With vdW-DF3-opt2, we obtain for Bi₂HgTe₄ (R3̄m) a mean atomic volume of 32.6 Å3/atom.

Calculations on BeAl2S4 (Fd-3m) with HSE yield a calculated energy band gap of 3.16 eV.

Calculations on the (001) surface of Ca2Ir2Ge (Immm) with r²SCAN yield a surface energy σ of 0.85 J m⁻².

Calculations on AlCFe₃ (R3̄m) with r²SCAN yield a net magnetic moment μ of 0.00 μB/atom.

With r²SCAN, we obtain for NbPd₈Ti (Pmm2) an enthalpy of formation of -0.47 eV per atom.

With HSE, we obtain for NdCuO2 (R-3m) (remark: 4f levels left out) a calculated energy band gap of 3.83 eV. Experimentally, NdCuO2 (R-3m) has an optical gap of 3.14 eV (powder).

Calculations on Cs2ZnCl4 (P21/m) with r²SCAN+rVV10 yield a calculated direct gap Eg^dir of 5.18 eV.

Calculations on thallium(III) chloride(101̄1) (R3̄c) with r²SCAN+rVV10 (remark: may be polar) yield a surface energy σ of 0.36 J m⁻².

With r²SCAN+rVV10, we obtain for tetragonal bismuth oxychloride(001) a semilocal ionization energy of 7.78 eV and an E_vac − E_CBM (semilocal DFT) of 4.80 eV.

With r²SCAN, we obtain for CHoRu₃ (Pm3̄m) a mean atomic volume of 14.0 Å3/atom.

With r²SCAN, we obtain for B₂MgO₈Si₂ (Pnma) an enthalpy of formation of -2.83 eV per atom.

Calculations on the (112) surface of beta-Sn (I41/amd) with r²SCAN yield a vacuum work function of 4.22 eV. Measurements on Sn (β, tetragonal, I41/amd) find a work function of 4.38 eV (photoelectric).